We ran HSE06 hybrid DFT on LiGeP (space group R3m) and found that its formation energy per atom is -0.21 eV atom⁻¹. We ran DFT-LDA on CoFe2 (space group P-3m1) (under biaxial strain of +1.5% in the (0001) plane) and found that its electronic density of states near the Fermi level (within about 0.2 eV) is 0.573 states/eV per atom, its spin polarization near E_F is -26.67 % and its maximum site-projected spin moment is 2.627 Bohr magnetons. When Fe3V (space group Pm-3m) (under uniaxial strain of -0.5% in the [111] direction) is calculated with r2SCAN-L (remark: doubtful), the net magnetization is 1.19 μB/atom. When Au5Pt3 (space group R-3m) is calculated with LAK, the average volume per atom is 17.9 A^3/atom. Experimentally, unstrained PtFe3 (Cu3Au (L1_2) type, ordered, Pm-3m) has a saturation moment per atom of 2.2 μB (extrapolated to 0 K, magnetization). When L12 PtFe3 (under biaxial strain of -3% in the (111) plane) is calculated with r2SCAN meta-GGA, the net magnetization is 2.30 μB/atom. We ran DFT (PBEsol) on CdMn3Te4 (space group P-43m) (remark: not the ground state) and found that its ΔH_mix relative to CdTe (F-43m) and MnTe (F-43m) is -13.60 meV per atom, its ν_H is 0.378, its v_L (polycrystal) is 3.296 km s⁻¹, its S-wave velocity of the polycrystalline material is 1.461 km s⁻¹ and its Debye temperature (elastic) is 155.7 K. We ran r2SCAN meta-GGA on SrBrCl (space group P4/nmm) (1/1 superlattice) and found that its lattice thermal conductivity at 300 K, averaged over x, y and z is 1.541 W m-1 K-1, its lattice thermal conductivity κ_⊥ (normal to c) at 300 K is 1.615 W m-1 K-1, its κ_ph ∥ c at 300 K is 1.395 W m-1 K-1 and its κ_l,avg (300 K, no isotope scattering) is 1.545 W m-1 K-1. When MoRuCN (space group Amm2) is calculated with HSE06 hybrid DFT, the formation energy per atom is 0.21 eV atom⁻¹. We ran DFT-LDA on TiZr3N4O2 (space group Cm) (remark: doubtful: it includes the strain energy of another functional's geometry) and found that its formation energy per atom is -2.43 eV atom⁻¹. When Au2HPS4 (space group P1) (+2% biaxial strain in the (001) plane) is calculated with HSE06 hybrid DFT, the calculated energy gap is 3.15 eV. We ran DD-r2SCANH+SOC on BiMg2N3 (space group Cmc21) and found that its calculated energy gap is 1.89 eV. When InNaCs2Br4 (space group P2/m) is calculated with DFT (PBEsol), the formation energy per atom is -1.51 eV atom⁻¹. Measurements on V (Im-3m) find a plasma energy of 5.29 eV (from infrared Drude fit, optical). When bcc V is calculated with DFT-LDA, the electronic density of states near the Fermi level (within about 0.2 eV) is 1.690 states/eV per atom, the Fermi-surface average of v_F is 4.210 10⁵ m/s, the isotropically averaged Drude plasma energy is 8.807 eV and the ρ_0λ averaged over transport directions is 3.225 10⁻¹⁶ Ω m². We ran TASK on Zn4Cd4S7Se (space group P3m1) (keeping the Mg4Zn4S7Se lattice) and found that its calculated energy gap is 2.43 eV. We ran r2SCAN meta-GGA on CGe2Si5 (space group I-42m) and found that its calculated energy gap is 0.43 eV. When n = 3 Ruddlesden–Popper Ti3Sr4O10 (under biaxial strain of +1% in the (001) plane) is calculated with r2SCAN meta-GGA, the out-of-plane strain ε_⊥ for the (001) orientation is -0.642 %. When AlLaSeS (space group Pm) (under biaxial strain of +0.8% in the (001) plane) is calculated with DFT (PBEsol), the calculated direct band gap is 0.743 eV. We ran vdW-DF-cx on Rh2IrP3I5Cl (space group Cm) (remark: doubtful: it includes the strain energy of another functional's geometry) and found that its ΔH_mix relative to Rh3P3I5Cl (P31m) and Ir3P3I5Cl (P31m) is -1.684 meV per atom. We ran r2SCAN+rVV10+SOC on Pb2Tl2S3 (space group C2/m) and found that its formation energy per atom is -0.51 eV atom⁻¹. When SnCoSi (space group F-43m) (keeping the CoAlSi lattice) is calculated with DFT (PBEsol), the net magnetization is 0.00 μB/atom. When Al5In2As6Sb (space group R3m) (under biaxial strain of -1.5% in the (0001) plane) is calculated with MACE-MPA-0+D3(BJ) (machine-learned potential), the strain energy is 4.701 meV per atom and the average in-plane normal stress (+ tensile, − compressive) is -2.048 GPa. When Ti2Zn (space group P63/mmc) is calculated with HSE06 hybrid DFT (remark: doubtful: a missing or small moment may come from starting with too little spin, or none), the average volume per atom is 16.1 A^3/atom. When CrRbS2 (space group R3m) (under biaxial strain of +1% in the (10-10) plane) is calculated with PBEsol0, the lowest q = 0 optical phonon frequency ν_opt (minus sign if imaginary) is 84.28 cm⁻¹. We ran HSE06 hybrid DFT on orthorhombic perovskite YLaO3 (under biaxial strain of -1.2% in the (001) plane) and found that its calculated direct band gap is 6.300 eV. In experiments on SnO2 (rutile, P42/mnm) at ambient pressure, the highest zone-centre phonon is 776 cm⁻¹ (single crystal, B2g, Raman). We ran PET-MAD-S 1.6+D3(BJ) (machine-learned potential) on SnO2 (space group Ibam) (at a pressure of 6 GPa) (remark: without LO-TO splitting) and found that its highest Γ-point phonon frequency is 692 cm⁻¹. We ran TM on MnAg2AuS4 (space group I-42m) and found that its formation energy per atom is -0.05 eV atom⁻¹. When Cd2SnSiP4 (space group I-4) (+2.4% biaxial strain in the (110) plane, other dimensions held) is calculated with HSE06 hybrid DFT, the calculated direct band gap is 1.655 eV. When AgCu3Cl4 (space group I-42m) (under biaxial strain of +0.8% in the (001) plane) is calculated with DFT (PBEsol), the lowest q = 0 optical phonon frequency ν_opt (minus sign if imaginary) is 18.02 cm⁻¹. We ran r2SCAN meta-GGA on SrI2 (space group P-62m) (remark: without LO-TO splitting) and found that its highest Γ-point phonon frequency is 114 cm⁻¹. We ran TPSSh on InNaRb2I4 (space group P2/m) and found that its calculated energy gap is 3.47 eV. When CdAu2GeTe4 (space group I-42m) is calculated with optB88-vdW, the electronic density of states near the Fermi level (within about 0.2 eV) is 0.140 states/eV per atom. Experiment gives unstrained InRuBa2O6 (P-3m1) a volume of 14.34 Å³/atom (diffraction). We ran HSE06 hybrid DFT on InRuBa2O6 (space group Fm-3m) (under biaxial strain of +1% in the (111) plane) (remark: not the ground state) and found that its average volume per atom is 13.9 A^3/atom.